DFT results

DFT-PBEsol run on CsMn2P2 (space group I4/mmm) finished: cell length a = 3.750 Å, lattice parameter c = 14.47 Å; vs experiment: a = 4.095, c = 14.204 Å (298 K, X-ray powder diffraction)
DFT-r2SCAN run on ThSiS (space group No. 139), Cl atom occupying a S lattice site, substituted fraction x = 1/10 finished: DOS within ~0.4 eV of E_F = 0.234 states/eV per atom
WC run on GaBSb2(11-20) surface (space group No. 160), t_film = 6.0 Å finished: calculated band gap E_g = 0.00 eV
DFT-r2SCAN run on ZrTi3O8 (space group C222) finished: calculated maximum bandgap in the neighbourhood of the Fermi energy = 2.661 eV, calculated energy of the lowest unoccupied state relative to the highest occupied state = 2.661 eV
vdW-DF run on SrCu2Sb2 (space group No. 129) finished: DOS within ~0.2 eV of E_F = 0.320 states/eV per atom
DFT-PBE run on ZrSi2 (space group No. 15), Hf atom occupying a Zr lattice site, substituted fraction x = 1/10 finished: DOS within ~0.4 eV of E_F = 0.254 states/eV per atom
DFT-r2SCAN run on SiGe (space group No. 11), Bi atom occupying a Ge lattice site (next to 3 Ge and 1 Si), in-plane biaxial strain of -1.2%, (001) orientation (pseudocubic {110}), 1-in-16 substitution (remark: doubtful: it includes the strain energy of another functional's geometry) finished: energy of substitution = 1.76 eV
DFT-PBE run on IrPtAl3(11-20) surface (space group No. 156), t_film = 6.3 Å finished: calculated band gap E_g = 0.00 eV
DFT-PBEsol run on SnO2(0001) surface (space group No. 154), t_film = 8.3 Å finished: electron affinity χ = 5.59 eV; vs experiment: SnO2 (P42/mnm): electron affinity = 4.8 eV
DFT-r2SCAN run on Ru2PtNi(110) surface (space group No. 99), t_film = 3.8 Å (remark: doubtful: it includes the strain energy of another functional's geometry) finished: surface formation energy = 2.59 J m⁻²
DFT-PBEsol run on MnS2 (space group No. 227), Cr atom occupying a Mn lattice site, with 12.5% chromium finished: cell length a = 9.359 Å, average distance from the dopant site to its 6 nearest neighbors = 2.332 Å, atomic volume change ΔΩ/Ω_0 = -0.462 %
PET-OMat-S (machine-learned potential) run on BiSbS3 (space group No. 8), two-dimensional structure, 1L (remark: doubtful: it includes the strain energy of another functional's geometry) finished: heat of formation = -0.25 eV per atom
DFT-r2SCAN run on PdP2 (space group No. 15) finished: cell length a = 6.895 Å, lattice constant b = 5.859 Å, lattice parameter c = 5.880 Å, crystal density = 5.537 g/cm^3, ⟨d_NN⟩ = 2.254 Å, conventional unit cell angle β = 121.7 degrees; vs experiment: density = 5.631 g/cm³ (NiP2 type, calculated from the unit cell)
DFT-PBEsol run on chalcopyrite CuGaSe2, neutral Ga antisite on the Cu site, 32-atom supercell, elemental reference states finished: E_f = 1.53 eV
DFT-r2SCAN run on CdHgS2 (space group No. 160) finished: calculated band gap E_g = 0.51 eV
DFT-PBEsol run on ScAuGe (space group P63mc), (10-10) surface, 11.2 Å film finished: DOS within ~0.2 eV of E_F = 0.514 states/eV per atom
DFT (LDA) run on K2CdSiSe4(100) surface (space group No. 82), t_film = 7.5 Å finished: IP = 5.28 eV
PET-OMAD-S+D3(BJ) (machine-learned potential) run on BiSb3Se3Te3 (space group No. 8), two-dimensional structure, 1L finished: heat of formation = -0.06 eV per atom
DFT-PBEsol run on Ta2Nb2C3 (space group R3m), V substituting for Ta (3-fold site), 1 in 8 finished: energy of substitution = 0.37 eV
DFT-PBE run on SnGeO4 (space group No. 65) finished: calculated minimum direct energy gap = 1.016 eV
MACE-MPA-0 (machine-learned potential) run on CoPtSi4(101) surface (space group No. 123), t_film = 12.8 Å finished: surface formation energy = 1.19 J m⁻²
DFT-r2SCAN run on FeCo2(11-20) surface (space group No. 187), t_film = 4.9 Å (remark: doubtful: it includes the strain energy of another functional's geometry) finished: surface formation energy = 2.09 J m⁻²
DFT-PBE run on Pt3Au2Cu, (100) film, about 9 Å thick (on the ordered crystal's own axes), with In for the outermost Au (remark: doubtful) finished: DOS within ~0.2 eV of E_F = 0.569 states/eV per atom
DFT-PBEsol run on scheelite-type YVO4 (space group I41/a), (001) surface, 8.3 Å film finished: calculated minimum direct energy gap = 2.792 eV; vs experiment: bulk YVO4 (I41/amd): band gap = 3.8 eV
DFT-PBEsol run on MgZnGeO4 (space group No. 74) finished: calculated maximum bandgap in the neighbourhood of the Fermi energy = 2.002 eV, calculated energy of the lowest unoccupied state relative to the highest occupied state = 2.002 eV
MACE-MPA-0 (machine-learned potential) run on Ti2NCl (space group No. 164) (remark: doubtful: it relaxed to a cell whose proportions differ from the given one's by over 8%) finished: bulk elastic modulus = 108 GPa
DFT-PBEsol run on tetragonal SiS2(110) surface, t_film = 11.7 Å finished: ⟨d_NN⟩ = 2.093 Å, slab thickness d between the centres of the outermost atoms = 11.28 Å, minimum interatomic distance = 1.947 Å
DFT-r2SCAN run on Au2O3 (space group No. 43) finished: volume = 13.3 A^3/atom; vs experiment: volume = 12.95 Å³/atom (diffraction)
DFT-PBEsol run on GaAlP2 (space group No. 8) finished: cell length a = 12.79 Å, lattice constant b = 3.858 Å, lattice parameter c = 10.90 Å, crystal density = 3.247 g/cm^3, ⟨d_NN⟩ = 2.359 Å, conventional unit cell angle β = 115.2 degrees
DFT-PBEsol run on MgCd7S4Te2Se2 (space group No. 6) finished: directionally averaged hole effective mass (harmonic mean) = 0.219 m_0, alloy formation enthalpy from the Pm parent compounds Cd4S2TeSe and Mg4S2TeSe = -1.876 meV/atom
PET-OMat-S (machine-learned potential) run on PtCuAl3 (space group No. 156), Fe atom occupying a Pt lattice site, +2% biaxial strain in the (0001) plane, 1/9 doping finished: energy of substitution = 1.47 eV
revPBE run on InGaAl2P4 (space group No. 160), neutral P antisite on the Ga site, 32-atom supercell, elemental reference states (remark: doubtful: it includes the strain energy of another functional's geometry) finished: E_f = 2.40 eV